Computed values

* SiGe (space group P-3m1): HSE theoretical direct band gap 0.809 eV
* BaAlGeH (space group P3m1), -2% (0001) biaxial strain: HSE06@PBE theoretical direct band gap 1.831 eV
* TiSiC2 (space group P3m1): r²SCAN theoretical direct band gap 1.243 eV
* GaBP2 (space group P-4m2), -1% (001) biaxial strain: GGA-PBEsol (remark: doubtful: the gap is so narrow that the bands may be crossed or inverted) theoretical direct band gap 0.612 eV
* rock-salt RbBr (space group Fm-3m): HSE06@PBE theoretical direct band gap 5.468 eV [experiment: band gap 7.2 eV (rock salt, mostly low-temperature values)]
* NaCl-type CdS: GGA-PBEsol (remark: doubtful: the gap is so narrow that the bands may be crossed or inverted) theoretical direct band gap 1.869 eV [experiment: CdS (P63mc): band gap 2.4 eV (295 K)]
* half-Heusler TiPtGe, pressure: 3 GPa: GW (G0W0 from PBEsol) theoretical direct band gap 2.263 eV
* cubic Ca3PCl3, +1.5% (001) biaxial strain: HSE06@PBE theoretical direct band gap 2.901 eV
* NaInO2 (space group R-3m): GGA-PBEsol theoretical direct band gap 2.097 eV [experiment: band gap 3.9 eV (rhombohedral delafossite, powder, diffuse reflectance spectroscopy)]
* beta-AgI: PBE0 theoretical direct band gap 3.207 eV [experiment: band gap 2.8 eV]
* KO3Br (space group R3m), +2.4% (0001) biaxial strain: HSE (remark: doubtful: the step to a band edge, which was taken from another method's bands, may not hold here) theoretical direct band gap 5.310 eV
* NaSbF6 (space group Fm-3m): HSE06@PBE theoretical direct band gap 7.718 eV
* Li2SiO3 (space group Cmc2_1): GGA-PBE theoretical direct band gap 5.485 eV
* AsB3N4 (space group P-43m): GFN1-xTB (tight binding) theoretical direct band gap 1.049 eV
* Au2S (space group Pn-3m), +2% biaxial strain in (001), no Poisson relaxation: r²SCAN theoretical direct band gap 2.209 eV
* 1T-SnS2, -2% (0001) biaxial strain: GW (G0W0 from PBEsol) theoretical direct band gap 2.611 eV [experiment: unstrained SnS2 (P-3m1): smallest direct gap 2.88 eV (optical measurement)]
* zinc-blende ZnS (space group F-43m), at 4.5 GPa: r²SCAN theoretical direct band gap 2.962 eV [experiment: ZnS (sphalerite, F-43m) at ambient pressure: band gap 3.54 eV (298 K)]
* cubic perovskite KTaO3, +2% (001) biaxial strain: LDA (VWN) theoretical direct band gap 2.571 eV [experiment: unstrained KTaO3 (Pm-3m): smallest direct gap 4.35 eV (single crystal, spectroscopic ellipsometry)]
* LiBaAs (space group P-6m2): GW (G0W0 from PBE) theoretical direct band gap 1.135 eV
* marcasite-type FeSe2 (space group Pnnm), +2.4% biaxial strain in the (100) plane: GGA-PBEsol theoretical direct band gap 0.870 eV
* tetragonal PbTiO3 (space group P4mm): HSEsol theoretical direct band gap 3.670 eV
* zinc blende BN, -1% (110) biaxial strain: GFN1-xTB (tight binding) theoretical direct band gap 9.864 eV [experiment: BN (hexagonal layered, P63/mmc): smallest direct gap 6.36 eV (film, 300 K, photocurrent excitation spectroscopy)]
* In2AlP3 (space group I-4m2): GGA-PBE theoretical direct band gap 1.334 eV
* cubic BAs (space group F-43m), pressure: 3 GPa: LDA (VWN) theoretical direct band gap 3.279 eV [experiment: BAs (zinc blende, F-43m) at ambient pressure: smallest direct gap 4.12 eV (300 K, spectroscopic ellipsometry)]
* c-BP, -1.5% (001) biaxial strain: GW (G0W0 from PBE) theoretical direct band gap 4.250 eV [experiment: BP (F-43m): smallest direct gap 4.25 eV (film, photo- and electroreflectance)]
* GaP: GW (G0W0 from PBE) theoretical direct band gap 2.791 eV [experiment: smallest direct gap 2.78 eV (zincblende, 300 K, at zone centre)]
* AlBAs2 (space group R3m), +1.6% (0001) biaxial strain: DFT-LDA theoretical direct band gap 0.463 eV
* InGa3P4 (space group P-4m2): GW (G0W0 from PBEsol) theoretical direct band gap 1.966 eV
* zinc-blende AlP (space group F-43m), +1% biaxial strain in the (001) plane: GGA-PBE theoretical direct band gap 2.946 eV [experiment: unstrained AlP (zincblende, F-43m): smallest direct gap 3.62 eV (298 K)]
* fluorite CdF2, +2.4% biaxial strain in (001), no Poisson relaxation: HSE06@PBE theoretical direct band gap 5.484 eV [experiment: unstrained CdF2 (Fm-3m): smallest direct gap 8.4 eV]
* ScAlN2 (space group P4/mmm), +1.2% [110] uniaxial strain: WC theoretical direct band gap 0.609 eV
* antiperovskite Sr3NSb (space group Pm-3m), +2.4% biaxial strain in (111), no Poisson relaxation: WC theoretical direct band gap 0.271 eV [experiment: unstrained Sr3NSb (Pm-3m): band gap 1.15 eV (powder, diffuse reflectance)]